rSCAN predicts that CsKTeSe [P3m1, #156] (on the lattice of CsRbTeSe) has a hole mass (harmonic mean over directions) of 1.740 m_e.
PET-MAD-S 1.6 (machine-learned potential) predicts that Cu$_6$Hf$_2$TiAs$_6$ [P-31m, #162] has a volume of 16.6 Å³ per atom.
PET-OMAD-S (machine-learned potential) gives MgPb$_2$S$_2$Se [I4mm, #107] a volume of 24.5 Å³ per atom.
GAM predicts that MnPdNi [C2/m, #12] has a net magnetic moment of 1.62 μB per atom.
DFT-PBEsol gives Tl$_2$AsBi [I-42d, #122] a formation energy of 0.18 eV per atom.
DFT-r2SCAN predicts that MoCr$_8$ [I4/mmm, #139] has a lattice constant a of 8.594 Å, a lattice constant c of 2.868 Å, a density of 8.027 g/cm³ and a mean distance to the nearest neighbour of 2.425 Å.
PET-MAD-S 1.6 (machine-learned potential) predicts that Mo2WRu4Co [C2/m] (at 5 GPa) has a volume of 13.7 Å³ per atom.
r2SCAN-L gives Cu$_7$Cd [Fm-3m, #225] a density of states within about 0.2 eV of the Fermi level of 0.315 states/eV per atom.
mBJ predicts that Ga$_2$Al$_3$P$_5$ [R3m, #160] has a calculated smallest direct gap of 2.855 eV.
DFT-PBEsol gives CdSb$_2$ [I4$_1$22, #98] a volume of 30.6 Å³ per atom.
DD-r2SCANH predicts that SnBr$_2$ [Pnma, #62] (-1.5% uniaxial strain along [001]) has a calculated smallest direct gap of 3.627 eV. As measured, unstrained SnBr2 (Pnma) has a band gap of 3.5 eV (single crystal, 300 K, optical absorption).
DFT-PBEsol gives K$_2$TaBr$_6$ [Fm-3m, #225] (+0.75% biaxial strain in the (001) plane) a volume of 30.9 Å³ per atom.
DFT-PBEsol predicts that BaSr2Ti3O9 [P-3m1] (+0.8% uniaxial strain along [11-20]) (remark: doubtful: the result may have an error that comes from the set-up or the analysis) has a mean electron effective mass of 0.56 electron masses.
DFT-HSE06 gives Fe$_9$Al$_2$Zn [P-3m1, #164] (remark: doubtful) an elastic constant C11 of 125.7 GPa, an elastic constant C12 of 99.61 GPa, an elastic constant C13 of 73.87 GPa, an elastic constant C33 of 295.1 GPa and an elastic constant C44 of 10.67 GPa.
DFT-HSE06 predicts that Mg$_7$MnO$_8$ [P4/mmm, #123] (-0.5% uniaxial strain along [110]) has a largest spin moment on one atom of 4.546 μB and a median energy of the optical transitions of 14.55 eV.
MEAM (force field) gives Cr$_3$Ni [Pm-3n, #223] a longitudinal speed of sound in a polycrystal of 6.855 km/s, a transverse speed of sound in a polycrystal of 3.894 km/s and an elastic Debye temperature of 561.4 K.